* rhombohedral Na4BeN2 in R-3m: r2SCAN net moment 0.00 μB per atom
* AgInS2 in P212121: r2SCAN volume 24.8 Å³ per atom [observed: AgInS2 (R-3m): volume 19.76 Å³/atom (diffraction)]
* Li2Ir in P6/mmm: r2SCAN energy above competing phases 45 meV/atom, states at Fermi level 0.19 per eV per atom
* V4CAs3 in P63/mmc: r2SCAN bulk modulus 182 GPa
* rhombohedral GeAs2Te4 in R-3m: r2SCAN+rVV10 density 6.32 g/cm³, energy above competing phases 22 meV/atom, cohesive energy 2.89 eV/atom [observed: density 6.26 g/cm³ (trigonal, X-ray density)]
* hcp rhenium in P63/mmc: r2SCAN density 21.06 g/cm³, cohesive energy 7.39 eV/atom, states at Fermi level 0.709 per eV per atom [observed: density 21.04 g/cm³ (hexagonal, 293 K), cohesive energy 8.03 eV per atom (hexagonal)]
* Ag4AsTe4I in I-4, no spin: r2SCAN volume 31.7 Å³ per atom
* orthorhombic Cs3InSb2 in Ibam: r2SCAN+rVV10 computed band gap 0.92 eV
* monoclinic CuTi6Nb3O20 in C2: HSE06 energy of formation -2.88 eV per atom
* Nd2Mn2O7 in Cmc21: r2SCAN+U highest vibration at Γ, without the longitudinal shift 763 cm⁻¹, share of the strongest infrared line in the strength of all 14 %, strength of the strongest infrared line 2248 km/mol per formula unit, strength per volume of all the infrared lines 125.29 km/mol per Å³, frequency of the strongest infrared line 276 cm⁻¹
* rhombohedral TiVO3 in R3c: r2SCAN largest atomic moment 1.76 μB, magnetisation 0.00 T, lead of parallel spins over the best other order -116 meV per magnetic atom
* Rb4Pd2PoSe2S in Pmm2: HSE06 computed least direct gap 1.76 eV